First-principles data

| formula | space group | case | functional | remark | result | measured |
|---|---|---|---|---|---|---|
| BiGaSb6Se4Te8 | - | two-dimensional crystal | PET-OMat-S (machine-learned potential) | - | heat of formation -0.21 eV atom⁻¹ | - |
| (100)-oriented NbTa5C6 surface | C2/m, No. 12 | 9.4 Å thick | PET-OMAD-S (machine-learned potential) | - | surface energy σ 3.48 J/m2 | - |
| Ga2In2PAs3 | C2, No. 5 | - | PBE | - | lattice parameter a 13.13 Å; unit-cell edge length b 5.920 Å; lattice parameter c 5.917 Å; density 5.044 g cm⁻³; mean nearest-neighbour distance 2.487 Å; conventional unit-cell parameter β 116.6 ° | - |
| InGa3N4 | Cm, No. 8 | - | LDA | - | calculated energy gap 0.90 eV | InGa3N4 (alloy, P63mc): band gap = 2.55 eV (film, 105 nm, 295 K, optical transmission) |
| Pt2GeSi | P21/m, No. 11 | - | revTPSS | - | average DOS within approximately ±0.4 eV of the Fermi level 0.259 states/eV per atom | - |
| Hf2SiSn | P21/m, No. 11 | - | PET-MAD-S 1.6 (machine-learned potential) | - | Hill-averaged shear modulus G_H 60.73 GPa; E_Hill 155.0 GPa; ν (Hill average) 0.276; longitudinal acoustic velocity (polycrystalline average) 4.301 km s⁻¹; transverse sound velocity v_t of the polycrystalline aggregate 2.393 km s⁻¹; Debye temperature from elastic constants 293.7 K | - |
| rhenium | P63/mmc, No. 194 | neutral vacancy (Va(Re)) (site 2 of 2), pure-element reservoirs, 36-atom supercell | EAM (force field) | - | formation enthalpy 3.48 eV | - |
| Ba3N | P63/mcm, No. 193 | calcium on the barium site (Ca(Ba)), x_Ca = 16.7% | PBE | - | average DOS within approximately ±0.4 eV of the Fermi level 0.867 states/eV per atom | - |
| Al2O3 | R-3 | (11-20) surface, 4.8 Å film | PBE+D3(BJ) | - | electron affinity 3.49 eV | Al2O3 (amorphous): electron affinity = 3 eV |
| PbSiC2 | P63mc, No. 186 | - | PBE | - | mean atomic volume 14.3 A^3/atom | - |
| Nb2Cd3SbP3 | R3m | - | PBEsol | - | average DOS within approximately ±0.4 eV of the Fermi level 0.575 states/eV per atom | - |
| (010)-oriented titanium monosilicide surface | Cmmm, No. 65 | 4.1 Å thick | LDA | - | WF 3.90 eV | - |
| Ga3InSe3S | P3m1, No. 156 | arsenic on the selenium site (As(Se)) (site 1 of 3), 1 out of 12 | LDA | doubtful: it includes the strain energy of another functional's geometry | energy of substitution 1.39 eV | - |
| stishovite (SiO2) | P42/mnm | (110) surface, 6.0 Å film | RPBE | - | electron affinity 4.00 eV | SiO2 (amorphous): electron affinity = 0.9 eV (300 K, approximate) |
| NbMoSe4 | P-3m1 | neutral H interstitial, 36-atom cell | PBE+D3(BJ) | doubtful: the cell's symmetry or starting geometry may have kept it from a lower structure | average DOS within approximately ±0.4 eV of the Fermi level 0.492 states/eV per atom | - |
| (10-10)-oriented ZnMgO2 surface | R-3m, No. 166 | 5.2 Å thick | r2SCAN | - | surface energy σ 1.95 J/m2 | - |
| Ti2SiGe | C2/m, No. 12 | - | r2SCAN | doubtful | Fermi-surface average of v_F 3.528 10⁵ m/s | - |
| CdZnTe2 | Fdd2, No. 43 | - | PBEsol | - | calculated energy gap 0.89 eV | - |
| (11-20)-oriented Cd5SSe4 surface | R3m, No. 160 | 6.5 Å thick | SevenNet-l3i5 (machine-learned potential) | - | surface energy σ 0.31 J/m2 | - |
| Al2Ga3AsSb4 | Cm, No. 8 | - | r2SCAN | - | Al–neighbour distance averaged over the 4 closest atoms 2.629 Å | - |
| InSbTe3 | - | two-dimensional crystal | r2SCAN | - | E_vac − E_VBM 5.08 eV | - |
| zinc-blende CdTe | F-43m | (110) surface, 11.5 Å film | PBEsol | - | surface energy σ 0.28 J/m2 | - |
| Nb3Ta | Fm-3m, No. 225 | neutral vacant tantalum site (Va(Ta)), 32-atom supercell, Ta-rich conditions | r2SCAN | doubtful: it includes the strain energy of another functional's geometry | formation enthalpy 2.33 eV | - |
| Ti2WHfO8 | Cmm2, No. 35 | bismuth on the titanium site (Bi(Ti)) (site 2 of 2), 1 out of 4 | HSE03 | - | M_tot per cell 3 Bohr magnetons; maximum site-projected spin moment 0.562 Bohr magnetons | - |